Computed values

According to r2SCAN, Sc2MgZn16 (R3m) has a volume of 15.2 Å³/atom.

At the r2SCAN level, Pd$_7$AlGe$_2$ (I4/mmm) shows a volume of 15.6 Å³/atom.

According to r2SCAN, ZrTiCu$_2$Sn$_4$ (P4mm) has a volume of 19.4 Å³/atom.

At the r2SCAN+U level, TlMn(CO$_3$)$_2$ (P$\bar{1}$) shows a volume of 13.0 Å³/atom.

According to r2SCAN, Pd$_2$Pt$_3$Cu$_4$ (C2/m) has a volume of 13.6 Å³/atom.

At the r2SCAN level, La$_2$CoAuC (P4/mmm) shows a volume of 21.2 Å³/atom.

At the r2SCAN+rVV10 level, C$_4$H$_{16}$Cd$_2$O$_{15}$S (C2/c) shows a volume of 9.3 Å³/atom. Experimentally, it has a volume of 10.06 Å³/atom (295 K, diffraction).

At the r2SCAN+U level, MnP$_4$O$_{12}$ (C2/c) shows a volume of 11.8 Å³/atom.

According to r2SCAN+rVV10, KLiZrSe$_3$ (P2$_1$/m) has a volume of 25.6 Å³/atom.

At the r2SCAN level, Sc$_5$ZrRh$_4$ (P4/mmm) shows a volume of 18.0 Å³/atom.

According to r2SCAN+rVV10, NaCuCl$_3$ (P$\bar{1}$) has a volume of 22.4 Å³/atom.

According to r2SCAN, NbFeRh$_{14}$ (P4/mmm) has a volume of 13.9 Å³/atom.

According to r2SCAN+rVV10, Bi$_3$InTe$_4$ (Pm) has a volume of 33.9 Å³/atom.

According to r2SCAN, Mg$_2$Ni$_2$In$_3$ (C2/m) has a volume of 18.7 Å³/atom.

At the r2SCAN level, Ta7Nb5 (Cmmm) shows a volume of 18.0 Å³/atom.

According to r2SCAN, Cu$_2$Cd$_3$P$_{10}$ (R3m) has a volume of 19.3 Å³/atom.

According to r2SCAN, KMnIrP$_2$ (I$\bar{4}$m2) has a volume of 19.8 Å³/atom.

According to r2SCAN+rVV10, Tl$_2$CuSnBr$_5$ (Cmc2$_1$) has a volume of 30.1 Å³/atom.

At the r2SCAN+U level, TlPbUCl6 (P-31c) shows a volume of 35.3 Å³/atom.

According to r2SCAN+rVV10, C$_8$H$_{24}$N$_7$Ta (C2/m) has a volume of 8.4 Å³/atom.

At the r2SCAN level, TaNi$_{12}$Si$_3$ (P4/mmm) shows a volume of 10.8 Å³/atom.

According to r2SCAN, PdZr$_6$N$_4$ (Cmcm) has a volume of 14.4 Å³/atom.

According to r2SCAN+U+rVV10, NaW$_2$O$_2$Cl$_6$ (Imm2) has a volume of 21.2 Å³/atom.

At the r2SCAN level, Mn2Al3 (I4/mmm) shows a volume of 14.2 Å³/atom.

According to r2SCAN, ZrCu$_4$Au (F$\bar{4}$3m) has a volume of 13.8 Å³/atom.

According to r2SCAN+U, CsPuVI$_6$ (P312) has a volume of 50.4 Å³/atom.

At the r2SCAN+U level, ZnMnAsO$_6$ (P$\bar{3}$1c) shows a volume of 9.9 Å³/atom.

According to r2SCAN, Cs$_2$KCdF$_5$ (Immm) has a volume of 21.6 Å³/atom.

At the r2SCAN level, LaMgInGe$_2$ (P3m1) shows a volume of 25.2 Å³/atom.

According to r2SCAN, Pd$_8$CuSi$_2$ (Immm) has a volume of 14.3 Å³/atom.

According to r2SCAN+U, pyroxene CaNiGe$_2$O$_6$ has a volume of 11.8 Å³/atom.

According to r2SCAN+rVV10, Tl$_2$ScPaSe$_4$ (P2/m) has a volume of 27.4 Å³/atom.